Compound, Space group, System, Theory, Remark, Result, measured
ZrNb2Pd3Zn6, Imm2, -, PBEsol, -, DOS within ~0.4 eV of E_F 0.392 states/eV per atom; isotropic shear modulus μ (Hill approximation) 33.73 GPa; Hill Young's modulus E_H 94.36 GPa; isotropic Poisson ratio (VRH) 0.399; longitudinal sound speed in the polycrystalline material 4.706 km s⁻¹; S-wave velocity of the polycrystalline material 1.931 km s⁻¹, -
lithium aluminate (LiAlO2), I-42d, -, r2SCAN, -, ΔH_f -2.94 eV atom⁻¹, "LiAlO2 (P41212): formation enthalpy -1190 kJ/mol (298 K, Kubaschewski's thermochemical tables)"
Ni9CdIn2, P-3m1, -, r2SCAN, -, calculated density 9.540 g/cm³; average nearest-neighbour interatomic distance 2.606 Å; unit-cell parameter a 5.227 Å; c lattice constant 6.403 Å; mean Ni-site bond distance (CN = 12) 2.614 Å, -
LaRhGe3, Fmm2, -, r2SCAN, -, atomic volume 19.8 A^3/atom, -
Nb6Cu3Ag, Amm2, -, HSE06, -, ΔH_f 0.07 eV atom⁻¹, -
ordered Cs1.5Rb0.5AuP, Pm, "(001)-plane biaxial strain: +3%, cell clamped out of plane", r2SCAN, -, lowest zone-centre optic mode frequency (negative when imaginary) 21.76 cm-1, -
Na3Ag2AuF6, C2/m, -, PBEsol, -, isotropic shear modulus μ (Hill approximation) 10.71 GPa; Hill Young's modulus E_H 29.52 GPa; highest Γ-point phonon frequency of the simulation cell 517.5 cm-1; mixing energy relative to NaAgF2 and NaAuF2 in the C2/m structure -10.47 meV/atom; isotropic Poisson ratio (VRH) 0.378; longitudinal sound speed in the polycrystalline material 3.148 km s⁻¹, -
ordered Si0.5Ge0.25Sn0.25, P3m1, (10-10)-plane biaxial strain: -2%, HISS+SOC, -, DOS within ~0.2 eV of E_F 0.044 states/eV per atom, -
NbB3, R-3m, -, MACE-MPA-0 (machine-learned potential), -, atomic volume 9.9 A^3/atom, -
ordered Ba0.5Sr0.5NbO3, Fm-3m, P = 10 GPa, LDA, -, calculated band gap 0.00 eV, -
Cs2SrCaCl6, Fm-3m, -, r2SCAN, -, calculated smallest direct gap 5.936 eV, -
chalcopyrite cadmium germanium arsenide, I-42d, -, PET-OMAD-S (machine-learned potential), -, highest Γ-point phonon frequency of the simulation cell 256.1 cm-1, -
BeZnTe2, P-4m2, uniaxial [001] strain of -0.75%, r2SCAN, -, atomic volume 25.5 A^3/atom, -
TiNbNi2Zn2, P-3m1, -, SevenNet-0 (machine-learned potential), without LO-TO splitting, highest phonon wavenumber at q = 0 (without LO–TO splitting) 230 cm-1, -
Ta4CuNi2, Cmmm, -, EAM (force field), without LO-TO splitting, highest phonon wavenumber at q = 0 (without LO–TO splitting) 332 cm-1, -
anti-CdI2-type dititanium oxide, -, uniaxial [1-100] strain of -2%, HSE06, without LO-TO splitting, highest phonon wavenumber at q = 0 (without LO–TO splitting) 512 cm-1, -
Pb2BO3Br, P321, -, mBEEF, -, ΔH_f -1.81 eV atom⁻¹, -
BaPdS2O6, C2/c, in the BaPdSe2O6 lattice, r2SCAN, -, lowest zone-centre optic mode frequency (negative when imaginary) 30.18 cm-1; mean high-frequency relative permittivity 3.258; mean long-wavelength refractive index 1.805, -
Pd4Al3In5, P-43m, -, HSE06, -, calculated band gap 0.00 eV, -
SrCuFeB2, I-4m2, -, PBEsol, -, atomic volume 13.7 A^3/atom, -
half-Heusler NbFeBi, -, -, r2SCAN, -, electron effective mass m* 0.35 m_e, -
ScHfO, P4/nmm, -, PBEsol, -, atomic volume 14.5 A^3/atom, -
Ga4AlAs3N2, C2, P = 4 GPa, HSE06, -, calculated smallest direct gap 1.682 eV, -
NbOClBr2, C2, uniaxial [100] strain of -1.6%, r²SCAN+D3(BJ), -, unit-cell parameter a 12.80 Å; b lattice parameter 3.901 Å; c lattice constant 11.22 Å; calculated density 4.051 g/cm³; average nearest-neighbour interatomic distance 2.193 Å; minimum distance from Nb to its nearest neighbors 1.778 Å, -
Y3AgZn3Si2, P-62m, -, HSE06, -, DOS within ~0.2 eV of E_F 0.198 states/eV per atom, -
Sr4As2HBr, R-3m, -, HSEsol, -, calculated smallest direct gap 2.208 eV, -
MgTi2Rh3, P4/mmm, -, WC, -, DOS within ~0.2 eV of E_F 0.726 states/eV per atom, -
In6AlSb7, R3m, -, r2SCAN, doubtful: the gap is so narrow that the bands may be inverted, electron effective mass m* 0.02 m_e, -
Li2NiO2, Immm, -, PBEsol, without LO-TO splitting, highest phonon wavenumber at q = 0 (without LO–TO splitting) 617 cm-1, -
ZnAgRhH6, F-43m, -, optB88-vdW, -, electron effective mass m* 0.69 m_e, -
Ta3C2P, P63/mmc, -, r2SCAN, -, calculated density 13.18 g/cm³; average nearest-neighbour interatomic distance 2.282 Å; unit-cell parameter a 3.200 Å; c lattice constant 16.99 Å; mean distance between the Ta site and its first-shell neighbors 2.236 Å, -
titanium orthosilicate (TiSiO4), C2221, -, r2SCAN, -, calculated density 1.893 g/cm³; average nearest-neighbour interatomic distance 1.648 Å; unit-cell parameter a 7.890 Å; b lattice parameter 7.890 Å; c lattice constant 7.890 Å; mean Ti-site bond distance (CN = 4) 1.798 Å, -